Calculated properties

Crystal & Space group & Case & observed & Method & Result \\
\hline
elpasolite caesium lithium yttrium chloride & Fm-3m, No. 225 & - & band gap 7.5 eV (estimate from optical spectroscopy) & an optimally tuned hybrid with spin-orbit coupling & calculated band gap 8.48 eV \\
HfRhGa & Pnma & (210) surface & - & the study of adsorption in HSE06+D4 (starting from r2SCAN's structures) & HSE06+D4 adsorption energy of oxygen -1.833 eV \\